DFT results

formula, space group, case, measured, theory, volume per atom [Å^3/atom]
Ni3Co3FeMn, #115, "(001) biaxial strain, ε = -2%", -, MEAM (force field), 11.1
Ti2YLaO6, #123, -, -, PBE, 12.1
InB7N8, #8, -, -, PBE+D3(BJ), 11.0
GaScY2N4, #10, -, -, PBEsol, 12.4
ZnSiO3, C2/m, -2.4% biaxial strain in the (010) plane, unstrained ZnSiO3 (C2/c): volume = 11.05 Å³/atom (diffraction), PBE, 9.5
Al3In2P5, #160, -, -, PET-OMat-S (machine-learned potential), 23.0
ZnMgO2, #156, -, -, RPBE, 12.8
half-Heusler CoTiAs, -, at p = 10 GPa, -, PBE, 13.9
Ge3Sn, #115, +1.2% uniaxial strain parallel to [110], -, PBE, 27.0
PtRhW6, #123, -, -, MACE-MPA-0 (machine-learned potential), 15.6
WAs, #109, -, -, rev-vdW-DF2, 16.5
YLa3C, #221, -, -, PBEsol, 28.9
HgCd3Se4, #215, -, -, Stillinger-Weber (force field), 27.8
ScYN2, #123, -, -, PBEsol, 12.8
PbCsI3, #221, -, "PbCsI3 (Pnma): volume = 47.46 Å³/atom (295 K, diffraction)", MS2, 49.8
Cd3SeTe2, #156, at p = 4.5 GPa, -, bond-order (force field), 28.7
Ni3Ru3Fe2, #47, -1.2% uniaxial strain parallel to [010], -, PET-OMat-S (machine-learned potential), 12.2
SnMnLi2S4, #121, -, -, PBEsol, 21.4
PbSnGe2, #160, -, -, PET-OMAD-S (machine-learned potential), 30.1
Ga3Al2PAs4, R3m, +2% uniaxial strain along [0001], -, MACE-MPA-0+D3(BJ) (machine-learned potential), 22.5
Al4Ru8Nb3Ti, #166, "(0001) biaxial strain, ε = +2.4%", -, PET-OMat-S (machine-learned potential), 15.1
CuAu3Si4, #10, -, -, PBEsol, 16.8
Ti2Hf3N5, #166, "(0001) biaxial strain, ε = -1.5%", -, PBEsol, 10.4
Fe21In2P6, Fm-3m, -, -, PBE, 12.3